Computed values

With HSE06, we obtain for SrLuAuTe3 (Cmcm) a theoretical energy band gap of 1.28 eV.

Calculations on trigonal Eu2YBe2Si4 (P-3m1, trigonal) with r²SCAN yield a formation enthalpy of -0.57 eV atom⁻¹.

With HSE06, we obtain for tetragonal NaCa2Ta3O10 (I-4m2, tetragonal) a theoretical minimum direct energy gap of 4.16 eV.

With r²SCAN, we obtain for hcp TcH a bulk modulus of 313 GPa.

Calculations on γ′-NbCo3 with r²SCAN yield a bulk modulus of 236 GPa.

With G0W0 with the Bethe-Salpeter equation (from r²SCAN), we obtain for orthorhombic LiAlSeBr2 (C222, orthorhombic) a theoretical E_g^opt (G0W0+BSE) of 5.31 eV, a lowest direct excitonic transition energy from G₀W₀ and the Bethe–Salpeter equation of 5.38 eV and a theoretical electron–hole binding energy counted in the optical gap E_opt of 0.75 eV.

Calculations on tetragonal K2NiF5 (P4/mmm, tetragonal) with HSE06 yield a theoretical energy band gap of 3.55 eV.

Calculations on monoclinic CuNiO(PO4) (C2/c, monoclinic) with r²SCAN yield a maximal altermagnetic spin-splitting energy of 0.21 eV, an avg. altermagnetic splitting ΔE_avg of 0.041 eV and an energy gain of the most stable altermagnetic configuration over the lowest non-altermagnetic one of 7.4 meV per magnetic atom.

With r²SCAN, we obtain for monoclinic YRuO4 (P2/c, monoclinic) an average volume per atom of 12.0 Å3/atom.

Calculations on tetragonal Rb2KVCl5 (P4/mmm, tetragonal) (temperature: 300) with PET-OMat, anharmonic (SCPH), static frequency at 300 K (on a structure that the potential relaxed and DFT didn't) yield a static frequency of the lowest Γ-point optical phonon at 300 K from SCPH with a machine-learned potential of 39 cm⁻¹.

Calculations on hexagonal TlScS2 (P63/mmc, hexagonal) with GGA-PBE yield a total magnetic moment per atom of 0.00 μB/atom.

Calculations on trigonal BiMnRuO6 (P312, trigonal) with r²SCAN yield a total magnetic moment per atom of 0.00 μB/atom.

With r²SCAN, we obtain for monoclinic RuAsTe (P21/c, monoclinic) a crystallographic density D_x of 8.44 g/cm3, a formation energy ΔE_cp relative to the most competing phases of 136 meV atom⁻¹ and an atomization energy per atom of 4.15 eV atom⁻¹. Experimentally, it has a density of 8.58 g/cm³ (arsenopyrite type, 298 K, X-ray density).

With PBEsol+DMFT at 600 K with no U on the anions and a fixed double counting, we obtain for tetragonal CsTi2OTe2 (P4/mmm, tetragonal) (double counting: fixed, kelvin: 600) a DMFT magnetic-ion character of the band-edge states (lesser of the two edge values, 0 if there is no gap or a broad band defines it) of 0.0 %.

Calculations on cubic MgHf3H8 (Pm-3m, cubic) with r²SCAN yield a formation enthalpy of -0.47 eV atom⁻¹.

Calculations on monoclinic YCCl (P21/c, monoclinic) with r²SCAN+rVV10 yield a total magnetic moment per atom of 0.00 μB/atom.

Calculations on trigonal bismuth selenide iodide (P3m1, trigonal) with r²SCAN+rVV10 yield an average volume per atom of 34.6 Å3/atom. As measured, BiSeI (Pnma) has a volume of 32.34 Å³/atom (293 K, diffraction).

With GGA-PBE, we obtain for orthorhombic Li3AgS2 (Ibam, orthorhombic) a formation enthalpy of -1.04 eV atom⁻¹.

Calculations on tetragonal Y2Cr2O7 (I41/a, tetragonal) with r²SCAN+U yield a theoretical energy band gap of 0.44 eV.

With r²SCAN, we obtain for hexagonal tellurium(VI) oxide (P6322, hexagonal) (no spin) a formation enthalpy of -0.86 eV atom⁻¹. Experiment gives TeO3 (R-3c) a formation enthalpy of -352 kJ/mol.

With r²SCAN, we obtain for Sc2IrCd (Fm-3m) an average volume per atom of 18.7 Å3/atom.

With GGA-PBEsol, we obtain for orthorhombic PbMgSc2O5 (Cmcm, orthorhombic) a crystallographic density D_x of 6.13 g/cm3.

With r²SCAN, we obtain for triclinic Ba3Ti4F18 (P-1, triclinic) (remark: the magnetic order is undecided) a total magnetic moment per atom of 0.16 μB/atom.

With HSE06, we obtain for cubic perovskite strontium metagermanate a total magnetic moment per atom of 0.00 μB/atom.